crystal	symmetry	measured	functional	average volume per atom [Å^3/atom]
vacancy-ordered double perovskite Cs2TeBr6	Fm-3m	volume 35.85 Å³/atom (diffraction)	revTPSS	38.8